Calculated properties

Ni$_6$InSn (P4/mmm) by revPBE -> spin polarisation near the Fermi level -44.15 %, largest spin moment on one atom 0.176 μB
hcp Ni (P6$_3$/mmc) by r2SCAN+rVV10 -> spin polarisation near the Fermi level -81.70 %, largest spin moment on one atom 0.744 μB [expt.: Ni (Fm-3m): ordered moment 0.6 μB (for Ni, reduced to saturation at 0 K)]